{"formula": "BiVTe3", "case": "sheet, on the lattice of BiSbTe3", "xc": "HSE03", "calculated band gap [eV]": 0.61}
{"formula": "CsRbH₂", "sg": "R3̄m, no. 166", "xc": "HSE06@PBE", "calculated band gap [eV]": 3.45}
{"formula": "WMoO₆", "sg": "P4cc, no. 103", "case": "-2.25% (001) biaxial strain, out-of-plane dimension fixed", "xc": "DFT (LDA)", "calculated band gap [eV]": 0.83}
{"formula": "HfTiO4", "sg": "Pmmn", "xc": "DFT (LDA)", "calculated band gap [eV]": 2.23, "experiment": "HfTiO4 (orthorhombic, Pbcn): optical gap 3.42 eV (nanostructure, nanocrystalline sputtered film, allowed indirect transition, optical transmission)"}
{"formula": "In₂AsSb", "sg": "Pmn2₁, no. 31", "xc": "DFT-PBEsol", "calculated band gap [eV]": 0.00, "experiment": "InAs0.50Sb0.50 (alloy, zinc blende, F-43m): band gap 0.11 eV (film, 5 K, magneto-infrared transmission)"}
{"formula": "BiGaO₃", "sg": "C2/m, no. 12", "xc": "HSE06@PBE", "calculated band gap [eV]": 3.07}
{"formula": "GeSi2N4", "sg": "R3m", "case": "at 4 GPa", "xc": "DFT (LDA)", "calculated band gap [eV]": 2.56}
{"formula": "InTe", "case": "sheet", "xc": "GLLB-SC", "calculated band gap [eV]": 2.06}
{"formula": "Ba₂HfZrO₆", "sg": "P4/mmm, no. 123", "xc": "DFT-PBEsol", "calculated band gap [eV]": 3.23}
{"formula": "GaAlN₂", "sg": "P3m1, no. 156", "case": "(101̄0)-plane biaxial strain: -2.4%", "xc": "DFT (LDA)", "calculated band gap [eV]": 2.74}
{"formula": "GeSi₄C₅", "sg": "Cm, no. 8", "xc": "HSE06@PBE", "calculated band gap [eV]": 2.33}
{"formula": "GeO (germanium monoxide)", "sg": "R3̄m, no. 166", "case": "using the NiO cell parameters", "xc": "DFT-PBEsol", "calculated band gap [eV]": 0.00}
{"formula": "SnGeTe2", "sg": "Cm", "xc": "DFT (LDA)", "calculated band gap [eV]": 0.21}
{"formula": "Re₃B", "sg": "Cmcm, no. 63", "case": "-0.5% [100] uniaxial strain", "xc": "BLYP", "calculated band gap [eV]": 0.00, "experiment": "unstrained Re3B (Cmcm): band gap 0 eV (a metal, no gap)"}
{"formula": "zinc aluminate spinel", "sg": "Fd3̄m, no. 227", "case": "+2.4% (001) biaxial strain, out-of-plane dimension fixed", "xc": "DFT-PBEsol", "calculated band gap [eV]": 3.57}
{"formula": "Sr₂HfPbO₆", "sg": "Fm3̄m, no. 225", "xc": "WC", "calculated band gap [eV]": 2.57}
{"formula": "WMo₂VS₈", "sg": "Pmm2, no. 25", "case": "(100)-plane biaxial strain: -1.5%", "xc": "DFT-PBE", "calculated band gap [eV]": 0.00}
{"formula": "SiGe5N8", "sg": "Cc", "case": "-2.4% biaxial strain in the (001) plane", "xc": "DFT (r2SCAN)", "calculated band gap [eV]": 3.73}
{"formula": "TiW₄", "sg": "Fmmm, no. 69", "case": "(001)-plane biaxial strain: +0.8%", "xc": "DFT-PBE", "calculated band gap [eV]": 0.00}
{"formula": "W₃MoGe₃Si₅", "sg": "Cm, no. 8", "case": "uniaxial ε_[001] = +1.6%, ε⊥ = 0", "xc": "DFT-PBE", "calculated band gap [eV]": 0.00}
{"formula": "AlB₃N₃As", "sg": "Imm2, no. 44", "case": "using the AlB₃N₃P cell parameters", "xc": "rev-vdW-DF2", "calculated band gap [eV]": 0.99}
{"formula": "Mn₃Co₃Pt₂", "sg": "P4mm, no. 99", "xc": "DFT (LDA)", "remark": "not the ground state", "calculated band gap [eV]": 0.00}
{"formula": "GeSiC", "sg": "P3m1, no. 156", "xc": "DFT (LDA)", "calculated band gap [eV]": 0.00}
{"formula": "AlB₅N₆", "sg": "P6̄m2, no. 187", "xc": "hybrid DFT (HSE06)", "calculated band gap [eV]": 4.63}
{"formula": "Fe3Ag3Ga2", "sg": "Pmmm", "case": "+3.38% shear strain between [010] and [001]", "xc": "DFT (r2SCAN)", "calculated band gap [eV]": 0.00}
{"formula": "InAlP₂", "sg": "P4̄m2, no. 115", "case": "(001)-plane biaxial strain: -0.5%", "xc": "GW (G₀W₀@PBE)", "calculated band gap [eV]": 2.19, "experiment": "In0.5Al0.5P (zincblende random alloy, F-43m): smallest direct gap 2.6 eV (film, low-temperature optical absorption)"}
{"formula": "ScTlSe₂", "sg": "R3̄m, no. 166", "xc": "DFT-PBEsol", "calculated band gap [eV]": 0.32}
{"formula": "MgAu₂Al", "sg": "P6₃/mmc, no. 194", "case": "-2% [0001] uniaxial strain", "xc": "DFT-PBE", "calculated band gap [eV]": 0.00}
{"formula": "TlAlF₄ (thallium tetrafluoroaluminate)", "sg": "P4/mmm, no. 123", "case": "+3% [001] uniaxial strain", "xc": "HSE06@PBE", "calculated band gap [eV]": 5.40}
{"formula": "Sr2HfZrO6", "sg": "P4/mcc", "xc": "DFT-PBEsol", "calculated band gap [eV]": 3.88}
{"formula": "Cu₂MnSn", "sg": "Cmcm, no. 63", "case": "(100)-plane biaxial strain: -0.75%", "xc": "SCAN", "calculated band gap [eV]": 0.00}
{"formula": "rock-salt NaF", "sg": "Fm-3m", "xc": "BLYP", "calculated band gap [eV]": 5.99, "experiment": "band gap 11.6 eV (NaCl structure)"}